DFT results

[HSEsol+SOC] TiTaZn4 (P4/mmm), cell parameters taken from TiVZn4: computed band gap = 0.00 eV
[PBEsol+SOC] CsHSe (R3m): computed band gap = 2.44 eV
[r²SCAN0+SOC] CdHg3SSeTe2 (Cm): computed band gap = 0.97 eV
[optB88-vdW] RbGeSbBr6 (P312) (remark: doubtful: it relaxed to a cell whose proportions differ from the given one's by over 8%): computed band gap = 2.52 eV
[DFT-HSE06] Sn7Ge (Cm), at 6 GPa: computed band gap = 0.00 eV
[DFT-HSE06] LuCuO2 (R-3m), +1% equibiaxial strain in (10-10): computed band gap = 3.75 eV
[DFT-PBEsol] K2TeS3 (Cc): computed band gap = 2.32 eV
[HSEsol] Cr3Al (Pm-3n): computed band gap = 0.00 eV
[DFT-HSE06] MgAl2Se4 (I-42m), +1.5% equibiaxial strain in (001): computed band gap = 3.00 eV
[SCAN] InAsO3 (R3m): computed band gap = 3.35 eV
[DFT-HSE06] CaPdGaGe (R3m): computed band gap = 0.00 eV
[HISS] Cu3AsS4 (P-43m), +2% uniaxial strain along [110], other dimensions held (remark: doubtful): computed band gap = 0.94 eV; vs measured: unstrained Cu3AsS4 (Pmn21): band gap 1.24 eV